| crystal | symmetry | theory | calculated Eg^dir [eV] | expt. |
|---|---|---|---|---|
| RbICl | P42/m, no. 84 | DFT-PBE | 2.38 | - |
| IrAgRb2Br6 | Fm-3m, no. 225 | DFT-HSE06 | 1.60 | - |
| BiLaBa2O6 | C2/m, no. 12 | DFT-HSE06 | 3.70 | optical gap 1.77 eV (monoclinic double perovskite, powder, diffuse reflectance) |
| Sr2MoO5 | C2/m | DFT-PBE | 2.57 | - |
| CuCaTeF | P4/nmm, no. 129 | DFT-r2SCAN | 2.26 | - |
| KClO3 | P213 | DFT-PBE | 5.70 | KClO3 (P21/m): band gap 8.0 eV (reflection and photoemission yield spectra) |
| TlLi2K4P3 | Fmm2, no. 42 | r²SCAN+rVV10 | 1.14 | - |
| Li2WO4·H2O | P21, no. 4 | r²SCAN+rVV10 | 5.81 | - |
| Ag2BaMnV2O8 | P-3 | r²SCAN+U | 2.56 | - |
| silver bismuth telluride | P3m1, no. 156 | DFT-HSE06 | 1.10 | AgBiTe2 (rocksalt (B1), Fm-3m): band gap 0.3 eV |
| PaXeF9 | P1, no. 1 | r²SCAN+D4 | 3.18 | - |
| Bi2ONI | Cccm, no. 66 | DFT-HSE06 | 2.10 | - |